First-principles data

Crystal  Space group  Theory  Result  measured
Sn  Fm-3m, no. 225  PBEsol  average volume per atom 26 Å³ per atom  Sn (I41/amd): volume = 27.06 Å³/atom (298 K, diffraction)
K$_{2}$MgS$_{2}$  Ibam, no. 72  r2SCAN  BTE-calculated LTC along the a axis at 300 K using r2SCAN 1.46 W/m-K; BTE-calculated b-direction phonon thermal conductivity κ$_{ph}$ at 300 K in r2SCAN 1.16 W/m-K; lattice contribution to the c-axis thermal conductivity at 300 K from Boltzmann transport theory at the r2SCAN level 2.29 W/m-K; r2SCAN BTE mean free path Λ$_{50}$ at 50% thermal conductivity accumulation at 300 K 8.2 nm; lattice contribution to the thermal conductivity at 300 K (directional average, single isotope per element, r2SCAN + BTE) 1.65 W/m-K; four-phonon (4ph) share of scattering among the phonons responsible for heat transport at 300 K from the Peierls–Boltzmann equation in r2SCAN 13.0 %  -
Mn$_{3}$Fe$_{3}$Ga$_{2}$  Pmmm, no. 47  r²SCAN+DMFT at 600 K with a fixed double counting  daylight transmittance of a 10 nm film of the metal from dynamical mean-field theory 23 %; calculated paramagnetic-state gap in the dynamical mean-field theory calculation of optical properties 0.0 eV; DMFT optical conductivity integrated up to 0.5 eV, normalized to the band-structure value 49 %; DMFT absorption coefficient at 5000 nm 26.0 per μm; DMFT reflectance at 5000 nm 82 %; solar absorptance α$_{s}$ of a planar surface (DMFT) 39 %  -
Sr$_{3}$BiO$_{6}$  R-3, no. 148  r2SCAN  site magnetic moment (max.) 0.17 Bohr magnetons; magnetisation μ$_{0M}$ 0.07 T; Fermi-level spin polarization magnitude 100 %; energy advantage of parallel spin alignment over the best alternative arrangement 12 meV per magnetic atom  -
Ca$_{4}$IrO$_{6}$  R-3c, no. 167  r2SCAN  density 5.32 g/cm3; decomposition energy (negative if stable) 30 meV per atom; atomisation energy per atom 5.55 eV per atom; DOS(E$_{F}$) 0.07 per eV per atom  -
CeVO4Cl  C2/m  r²SCAN+U  density 4.15 g/cm3; decomposition energy (negative if stable) -30 meV per atom  -
AuInTe$_{2}$  Ibam, no. 72  r2SCAN  r2SCAN electronic dielectric constant 9.75  -
Sr$_{7}$Sn(BO$_{3}$)$_{6}$  R-3, no. 148  r2SCAN  BTE-calculated LTC along the a axis at 300 K using r2SCAN 1.11 W/m-K; BTE-calculated b-direction phonon thermal conductivity κ$_{ph}$ at 300 K in r2SCAN 1.11 W/m-K; lattice contribution to the c-axis thermal conductivity at 300 K from Boltzmann transport theory at the r2SCAN level 1.29 W/m-K; r2SCAN BTE mean free path Λ$_{50}$ at 50% thermal conductivity accumulation at 300 K 8.9 nm; lattice contribution to the thermal conductivity at 300 K (directional average, single isotope per element, r2SCAN + BTE) 1.18 W/m-K; four-phonon (4ph) share of scattering among the phonons responsible for heat transport at 300 K from the Peierls–Boltzmann equation in r2SCAN 22.6 %  -